Calculated properties

1. Pt3TiSSe7 (P3m1, No. 156), -1.2% biaxial strain in the (11-20) plane: PBE+D3(BJ) mean density of states in a window of roughly ±0.4 eV centred on E_F 0.297 states/eV per atom, spin polarisation near the Fermi level 11.22 %, largest atomic spin magnetic moment 0.136 Bohr magnetons, strain-induced change in total energy 2.202 meV per atom, mean biaxial stress (tension positive) -1.485 GPa
2. β-indium(II) selenide (P63/mmc, No. 194), started as P63/mmc: PBE+D3(BJ) lattice parameter a 4.032 angstrom, c lattice constant 16.77 angstrom, density 5.453 g/cm^3, average nearest-neighbor distance ⟨d_NN⟩ 2.660 angstrom, shortest interatomic distance involving In 2.660 angstrom; vs measured: a = 4, c = 16.62 Å (β, exfoliated flakes, X-ray diffraction), density = 5.55 g/cm³ (hexagonal)
3. Al2GaInAs2Sb2 (Cc, No. 9): GGA-PBE total energy with respect to the Fmm2-ordered phase -4.125 meV per atom
4. Zn3Hg3Se2Te4 (P3m1): PET-MAD-S 1.6 (machine-learned potential) (remark: without LO-TO splitting) top zone-centre optical mode 212 cm^-1
5. BaSrCd4Sb4 (barium strontium cadmium antimonide) (P2/m, No. 10): GGA-PBEsol mean density of states in a window of roughly ±0.2 eV centred on E_F 0.038 states/eV per atom
6. manganese(II) telluride (MnTe) (P63/mmc, No. 194), +1.5% biaxial strain in the (11-20) plane: r²SCAN largest atomic spin magnetic moment 4.138 Bohr magnetons; vs measured: MnTe (P63/mmc): ordered moment = 4.62 μB (for Mn, at 2 K, by neutron diffraction, on a single crystal)
7. Ni4Ag5Sn3 (P3m1): PBEsol+SOC mean density of states in a window of roughly ±0.4 eV centred on E_F 0.529 states/eV per atom
8. Hf3TiO8 (hafnium titanium oxide) (Cmmm, No. 65), on the lattice of Hf3ZrO8: HSE computed band gap 3.1 eV
9. InGaPSb (Pm), -2.25% uniaxial strain along [100]: PET-OMAD-S (machine-learned potential) strain-induced change in total energy 1.919 meV per atom, uniaxial stress (tension positive) -1.006 GPa
10. intermetallic Nb3MoRu4 (Pmmm, No. 47): LAK mean density of states in a window of roughly ±0.2 eV centred on E_F 0.991 states/eV per atom
11. GeSb2Se2Te2 (R-3m), +3% biaxial strain in the (0001) plane: PET-OMat-S (machine-learned potential) strain-induced change in total energy 9.813 meV per atom, mean biaxial stress (tension positive) 1.712 GPa
12. intermetallic NiCu (I41/amd, No. 141): GGA-PBE atomic volume 11 Å^3/atom